First-principles data

Task: estimate the GW (G0W0@r2SCAN) result for cubic SnO₂ (tin oxide) (Fd-3m).
Answer: calculated smallest direct gap 4.022 eV
In experiments on SnO2 (rutile, P42/mnm), the band gap is 3.5 eV.

Task: estimate the rMS-RPBEl result for rhombohedral MgZn₄Se₄Te (R3m).
Answer: calculated smallest direct gap 0.758 eV

Q: What does r2SCAN give for cubic perovskite CsPbBr₃ (-1.5% [001] uniaxial strain)?
A: The calculated smallest direct gap is 1.948 eV.

Q: What does HSE06 give for tetragonal KTlCl₄ (potassium thallium chloride) (I4₁/a) (under biaxial strain of +1.5% in the (100) plane)?
A: The calculated smallest direct gap is 3.845 eV, the energy relative to the unstrained cell is 0.482 meV/atom and the mean in-plane stress, positive in tension is 0.212 GPa.

Task: estimate the LDA result for orthorhombic K₂HfHF₅ (Amm2) (under 16 GPa pressure).
Answer: calculated smallest direct gap 5.536 eV

Task: estimate the HSE06+D3(BJ) result for monoclinic C₅H₁₀N₂Te₂ (C2/c) (under 4 GPa pressure).
Answer: calculated smallest direct gap 2.039 eV and hole mass (harmonic mean over directions) 0.697 m_e

Task: estimate the HSE06 result for monoclinic Cd₂Hg₂S₃Se (Pm).
Answer: calculated smallest direct gap 0.917 eV

Q: What does HSE06 give for monoclinic Pb₃SnTe₄ (lead tin telluride) (C2/m) (under biaxial strain of -0.5% in the (001) plane)?
A: The calculated smallest direct gap is 0.890 eV.

Task: estimate the LDA result for Li6PO5I (F-43m).
Answer: calculated smallest direct gap 5.317 eV

Q: What does PBE0@PBE give for monoclinic Ta₂NbSbO₁₀ (Pm) ((010) biaxial strain, ε_∥ = +4.5%, ε_⊥ = 0)?
A: The calculated smallest direct gap is 4.423 eV.

Q: What does GW (G0W0@HSE06) give for tetragonal BaSrTi₂Sn₄O₁₂ (I4mm)?
A: The calculated smallest direct gap is 3.629 eV.

Task: estimate the PBEsol result for rhombohedral NaCl₃ (sodium chloride) (R-3m) ([1-100] axis strained by +1%, remaining dimensions unchanged).
Answer: calculated smallest direct gap 2.454 eV

Task: estimate the PBEsol result for La4NiO8 (Cmmm) (+1% uniaxial strain along [001]).
Answer: calculated smallest direct gap 0.663 eV

Task: estimate the TPSSh result for Rb2SbSeCl5 (I4mm) (+2.25% shear strain between [110] and [001]).
Answer: calculated smallest direct gap 1.089 eV, energy relative to the unstrained cell 0.226 meV/atom and shear stress 0.110 GPa

Q: What does PBEsol give for Fr4CuBr3 (Cmmm)?
A: The calculated smallest direct gap is 2.368 eV.

Q: What does PBEsol give for cubic Zr₃TiSe₈ (zirconium titanium selenide) (P-43m)?
A: The calculated smallest direct gap is 0.274 eV.

Task: estimate the LDA result for rhombohedral CaGeS₂O₈ (R-3m).
Answer: calculated smallest direct gap 3.924 eV

Task: estimate the mTASK result for rhombohedral Tl₆WO₁₂ (thallium tungsten oxide) (R-3) (under +6.75% shear between [11-20] and [0001]).
Answer: calculated smallest direct gap 0.904 eV

Q: What does PBEsol give for cubic Ba₂PbTiO₆ (barium lead titanium oxide) (Fm-3m) (under biaxial strain of +3% in the (001) plane)?
A: The calculated smallest direct gap is 1.316 eV.

Q: What does GFN1-xTB (tight binding) give for monoclinic SnGeSi₄N₈ (Pm)?
A: The calculated smallest direct gap is 1.951 eV.

Q: What does DD-RSH-CAM give for monoclinic Al₈C₂S₇O (Cm) (under biaxial strain of +1.5% in the (010) plane)?
A: The calculated smallest direct gap is 3.514 eV.

Q: What does HISS give for tetragonal CuY₂PSe₂ (I-4m2)?
A: The calculated smallest direct gap is 2.490 eV.

Q: What does MN15 give for orthorhombic YOCl (Pmmn)?
A: The calculated smallest direct gap is 7.893 eV.

Task: estimate the LDA result for AlIn2Se3 (P1) (+3.6% uniaxial strain along [010], other dimensions held).
Answer: calculated smallest direct gap 0.514 eV

Q: What does HSE06+D3(BJ) give for monoclinic Bi₄Se₇S (Cm)?
A: The calculated smallest direct gap is 1.363 eV.

Q: What does HSE06 give for hexagonal CdZnSSe (P6₃mc) (at the lattice parameters of MgZnSSe)?
A: The calculated smallest direct gap is 2.490 eV and the median energy of the optical transitions is 7.114 eV.
As measured, Cd0.5Zn0.5S0.5Se0.5 (wurtzite, P63mc) has a band gap of 2.43 eV (film, 300 K, optical transmission).

Task: estimate the GW (G0W0@HSE06) result for InGeS3 (C2/m) (at 1.5 GPa).
Answer: calculated smallest direct gap 2.394 eV

Task: estimate the HSE06 result for rhombohedral Mg₄Pb₃S₆Se (R3m).
Answer: calculated smallest direct gap 1.861 eV

Task: estimate the PBEsol result for a 2D sheet of CdI₂ (cadmium iodide).
Answer: calculated smallest direct gap 2.648 eV

Q: What does HSE06 give for monoclinic Cu₂C₂N₂SeS (Pm)?
A: The calculated smallest direct gap is 3.231 eV and the hole mass (harmonic mean over directions) is 0.543 m_e.

Q: What does HSEsol give for monoclinic TiWO₅ (titanium tungsten oxide) (Cm)?
A: The calculated smallest direct gap is 2.851 eV.

Task: estimate the OFR2 result for monoclinic K₂Au₂SeS₅ (C2).
Answer: calculated smallest direct gap 1.862 eV